Ag2GaAlS4 [I-4] was studied in DFT-HSE06, where its theoretical minimum direct energy gap equals 2.70 eV, its theoretical Eg^SOC equals 2.69 eV, its volumetric mass density equals 4.24 g cm⁻³ and its ΔE vs. competing phases equals 1 meV per atom.
AgCdAlTe3 [Cc] was studied in DFT-HSE06, where its theoretical minimum direct energy gap equals 1.62 eV and its theoretical Eg^SOC equals 1.45 eV.
zinc perrhenate [P-3m1] was studied in DFT-HSE06, where its theoretical minimum direct energy gap equals 5.65 eV.
Within DFT-HSE06, AgCTeO3F3 [R-3] is found to have a theoretical minimum direct energy gap of 2.10 eV and a theoretical Eg^SOC of 1.92 eV.
Within DFT-HSE06, AgCrP2Se6 [C2/c] is found to have a theoretical minimum direct energy gap of 1.60 eV.
Within DFT-HSE06, low-temperature argyrodite Ag9GaSe6 is found to have a theoretical minimum direct energy gap of 0.68 eV and a theoretical Eg^SOC of 0.62 eV.
Within DFT-HSE06, CaWO4 [I41/a] is found to have a theoretical minimum direct energy gap of 5.83 eV, a volumetric mass density of 6.05 g cm⁻³ and a ΔE vs. competing phases of -115 meV per atom. In the lab, it shows a density of 6.12 g/cm³ (293 K).
Within DFT-HSE06, Bi4GeS7 [P-3m1] is found to have a theoretical minimum direct energy gap of 1.26 eV and a theoretical Eg^SOC of 0.67 eV.
CrVMoO7 [P-1] was studied in r2SCANh, where its theoretical minimum direct energy gap equals 3.36 eV, its theoretical Eg^SOC equals 3.32 eV, its volumetric mass density equals 3.73 g cm⁻³ and its ΔE vs. competing phases equals 5 meV per atom.
CuMg2GaS4 [I-42m] was studied in DFT-HSE06, where its theoretical minimum direct energy gap equals 2.98 eV, its theoretical Eg^SOC equals 2.97 eV, its volumetric mass density equals 3.09 g cm⁻³ and its ΔE vs. competing phases equals 25 meV per atom.
Within DFT-HSE06, ZnTeO4 [P2/c] is found to have a theoretical minimum direct energy gap of 3.03 eV.
K3GdF6 [P21/c] was studied in DFT-HSE06, where its theoretical minimum direct energy gap equals 8.35 eV and its theoretical Eg^SOC equals 8.08 eV.
AuVP2Se6 [P1] was studied in DFT-HSE06, where its theoretical minimum direct energy gap equals 1.62 eV.
Ba3Nb2O2(PO4)4 [P-1] was studied in DFT-HSE06, where its theoretical minimum direct energy gap equals 4.91 eV.
Within DFT-HSE06, Tl2ZrI6 [R-3] is found to have a theoretical minimum direct energy gap of 2.58 eV and a theoretical Eg^SOC of 2.31 eV.
Within HSE06+D3, SrBi2Te4 [R-3m] is found to have a theoretical minimum direct energy gap of 0.96 eV, a theoretical Eg^SOC of 0.10 eV, a volumetric mass density of 7.24 g cm⁻³ and a ΔE vs. competing phases of 43 meV per atom.
Within DFT-HSE06, ordered InTe0.5S2.5 [P1] is found to have a theoretical minimum direct energy gap of 2.72 eV.
Within DFT-HSE06, BaPbTi2O6 [Amm2] is found to have a theoretical minimum direct energy gap of 3.46 eV, a theoretical Eg^SOC of 3.44 eV, a volumetric mass density of 6.66 g cm⁻³ and a ΔE vs. competing phases of 16 meV per atom.
BiSb3Te6 [R3m] was studied in DFT-HSE06, where its theoretical minimum direct energy gap equals 0.54 eV. In experiments on BiSb3Te6 (alloy, R-3m), the band gap is 0.17 eV (FTIR absorption edge).
Within DFT-HSE06, CaHfN2 [R-3m] is found to have a theoretical minimum direct energy gap of 2.34 eV, a theoretical Eg^SOC of 1.41 eV, a volumetric mass density of 7.88 g cm⁻³ and a ΔE vs. competing phases of -178 meV per atom.
Within DFT-HSE06, K2AuAsS4 [P2_1/m] is found to have a theoretical minimum direct energy gap of 1.78 eV and a theoretical Eg^SOC of 1.73 eV.
Cs2Te5 [C2/m] was studied in DFT-HSE06, where its theoretical minimum direct energy gap equals 1.32 eV and its theoretical Eg^SOC equals 1.03 eV.
Within DFT-HSE06, calcium metagermanate wollastonite is found to have a theoretical minimum direct energy gap of 5.55 eV and a theoretical Eg^SOC of 5.42 eV.
Within DFT-HSE06, ScNbN2 [P63/mmc] is found to have a theoretical minimum direct energy gap of 0.42 eV and a theoretical Eg^SOC of 0.37 eV.
Within DFT-HSE06, hollandite titanium dioxide [I4/m] is found to have a theoretical minimum direct energy gap of 4.27 eV, a volumetric mass density of 3.48 g cm⁻³ and a ΔE vs. competing phases of 64 meV per atom. In the lab, it shows a density of 3.46 g/cm³ (hollandite TiO2(H)). In the lab, TiO2 (anatase, I41/amd) shows a smallest direct gap of 3.5 eV.
Within DFT-r2SCAN, CuAlO(AsO4) [P21/c] is found to have a theoretical minimum direct energy gap of 1.88 eV.
Cd2OTe [I-42d] was studied in DFT-HSE06, where its theoretical minimum direct energy gap equals 0.61 eV and its theoretical Eg^SOC equals 0.39 eV.
Within DFT-HSE06, tetragonal spinel zinc manganite is found to have a theoretical minimum direct energy gap of 3.18 eV, a volumetric mass density of 5.25 g cm⁻³ and a ΔE vs. competing phases of -23 meV per atom. In experiments on it, the band gap is 1.7 eV (spinel, p-type) and the density is 5.18 g/cm³ (hetaerolite).
Ga8O5(BO4)(BO3)3 [Cm] was studied in DFT-HSE06, where its theoretical minimum direct energy gap equals 4.84 eV and its theoretical Eg^SOC equals 4.82 eV. Experimentally, Ga8O5(BO4)(BO3)3 (C2/m) has a band gap of 4.46 eV (powder, sol-gel synthesis).
Within DFT-HSE06, hafnium oxysulfide [P2_13] is found to have a theoretical minimum direct energy gap of 4.78 eV and a theoretical Eg^SOC of 3.88 eV.
PS [Pbcn] was studied in DFT-HSE06, where its theoretical minimum direct energy gap equals 2.07 eV.
TiNbSbO6 [P-1] was studied in r2SCANh, where its theoretical minimum direct energy gap equals 3.30 eV, its theoretical Eg^SOC equals 3.29 eV, its volumetric mass density equals 5.42 g cm⁻³ and its ΔE vs. competing phases equals 7 meV per atom.